First-principles data

Calculations on MnFePdNi in Pmm2, No. 25 with PET-OMat-S (machine-learned potential) yield a bulk modulus K of 145 GPa.
Calculations on β-GeTe with PET-MAD-S 1.6 (machine-learned potential) yield a bulk modulus K of 49 GPa. In the lab, GeTe (rhombohedral, R3m) shows a bulk modulus of 38.7 GPa (ceramic, 300 K, derived from ultrasonic sound velocities).
Calculations on Si$_5$Ge$_3$ in P$\bar{4}$3m, No. 215 with GGA-PBEsol yield a bulk modulus K of 84 GPa.
With GGA-PBEsol, we obtain for ThAs in Pm$\bar{3}$m, No. 221 a bulk modulus K of 106 GPa. Measurements on ThAs (Fm-3m) find a bulk modulus of 118 GPa (high-pressure X-ray diffraction).